Computed values

[r2SCAN with the coupling to phonons] intermetallic Ti3Co3Ga (Cmcm, No. 63): electronic heat capacity coefficient γ_el (r2SCAN functional) = 15.09 mJ/(mol K²)
[r²SCAN] intermetallic Li8SrAl4 (I4/mmm, No. 139), (210) surface: surface formation energy = 0.80 J/m^2
[r2SCAN+rVV10] mercury zinc sulfide (HgZn2S3) (Cc, No. 9): ΔH_f = -0.71 eV/atom
[GGA-PBEsol] Sc2AgSi2 (P4/mbm): net spin moment = 0.00 Bohr magnetons per atom
[r²SCAN] Hf2ZrN4 (C2/m): ΔH_f = -1.84 eV/atom
[r²SCAN] intermetallic Fe5Ir7 (Cmmm, No. 65): net spin moment = 0.18 Bohr magnetons per atom
[r2SCANh] B-Nb2O5 (C2/c): ΔH_f = -2.90 eV/atom [experiment: Nb2O5 (phase not stated): formation enthalpy = -1905 kJ/mol (298 K)]
[r²SCAN] intermetallic PtSn4 (Ccce, No. 68): bulk modulus = 71 GPa
[HSE] Pb2B2O5 (P1, No. 1): calculated energy band gap = 3.84 eV
[GGA-PBEsol] Sc7Ge2Te2 (Imm2, No. 44): bulk modulus = 80 GPa
[r²SCAN] molybdenum manganese boride (MoMn3B4) (Pm, No. 6): net spin moment = 0.91 Bohr magnetons per atom
[r2SCAN+rVV10] intermetallic GaSn2Bi (I-42d, No. 122), (114) surface: surface formation energy = 0.64 J/m^2
[r2SCAN+rVV10] Ra3SbO (Pm-3m, No. 221): V/N = 34.2 Å³ per atom
[r²SCAN] scandium zirconium nitride (Sc2ZrN3) (P-3m1, No. 164), spin-orbit: if heavy: r2SCAN resistivity of a square wire of width 8 nm at 300 K, including any spin-orbit correction = 31.3 μΩ cm
[r²SCAN] yttrium zinc silicide (Y2ZnSi) (P2_1/m, No. 11): ΔH_f = -0.66 eV/atom
[Meep, on r2SCAN with the gap of HSE06] lanthanum gallium oxide (La4Ga6O15) (Ima2, No. 46): extinction ratio of the wire-grid polariser at a wavelength of 193 nm = 9.3 dB, wire-grid polarizer transmittance at 193 nm = 54 %
[perturbation theory (r2SCAN+U)] Cu2Cd3(PO4)4 (P1, No. 1): high-frequency dielectric constant used as input to AMSET = 4.5
[r²SCAN] strontium bismuth oxide (SrBi2O6) (P-31m, No. 162): V/N = 16.0 Å³ per atom [experiment: volume = 15.77 Å³/atom (diffraction)]
[HSE] gadolinium manganese vanadium oxide (GdMn3V4O12) (Im-3, No. 204): phonon mean free path at 50% cumulative lattice thermal conductivity at 300 K (BTE, HSE06) = 3.2 nm, Γ_4ph/Γ_total of heat-carrying modes (300 K, BTE, HSE06) = 7.0 %
[linear response in PBEsol] lanthanum niobium silicide (LaNbSi3) (P6_3/mmc, No. 194): electron-phonon coupling constant λ = 0.55
[AMSET without the carriers' screening of phonons (r2SCAN's bands fitted to HSE06's, with spin-orbit coupling)] barium indium selenide (BaIn4Se7) (Pmn2_1, No. 31): hole mobility at 900 K (AMSET) = 1 cm²/Vs, AMSET power factor S²σ at optimal hole doping at 900 K = 1.6 μW/(cm K²), Seebeck coefficient calculated with AMSET at 900 K and a hole concentration of 10¹⁹ cm⁻³ = 492 uV/K, dimensionless figure of merit at 900 K, optimized over hole concentration, for an assumed phonon thermal conductivity = 0.13, hole drift mobility along the second-best axis at T = 900 K from AMSET = 0.0 cm²/Vs, polar optical phonon scattering rate of holes in the pure crystal at 900 K = 1007.2 per ps
[r²SCAN] hafnium cobalt germanide (Hf6Co16Ge7) (Fm-3m, No. 225): net spin moment = 0.00 Bohr magnetons per atom
[r²SCAN] Ca4MnO5 (I4/m): bulk modulus = 123 GPa
[r²SCAN] calcium platinum mercury phosphide (Ca2Pt7HgP3) (I-4m2, No. 119): net spin moment = 0.00 Bohr magnetons per atom
[r²SCAN] Sc6MgNi2 (Immm), (011) surface, no spin: surface formation energy = 1.36 J/m^2
[GGA-PBEsol] intermetallic Ti3Zn2Ga (Cmmm, No. 65): bulk modulus = 126 GPa
[r2SCAN, with HSE06's ε∞] SrIrO4 (C2/c): highest optical phonon frequency for q → 0 including the nonanalytic term = 779 cm⁻¹, zero-frequency birefringence = 1.07
[r²SCAN] Hf3ZnO (Cmcm), (010) surface: electron work function = 3.61 eV
[HSE] LaP3O9 (C2221): calculated energy band gap = 7.53 eV
[strained cells' stresses (r2SCAN)] barium indium arsenide (BaIn2As2) (P2/m, No. 10), temperature: 300, bands: hse06, carriers: electrons, doping: 18: longitudinal (P-wave) modulus fed into AMSET = 84 GPa
[PBE0] barium calcium dysprosium oxide (BaCaDy4O8) (Pmc2_1, No. 26) (remark: 4f moments left out): net spin moment = 0.00 Bohr magnetons per atom
[Meep, on r2SCAN+U with the gap of HSE06] Cu3SiO4 (I-42m, No. 121): extinction ratio of the wire-grid polariser at a wavelength of 248 nm = 2.6 dB, wire-grid polarizer transmittance at 248 nm = 87 %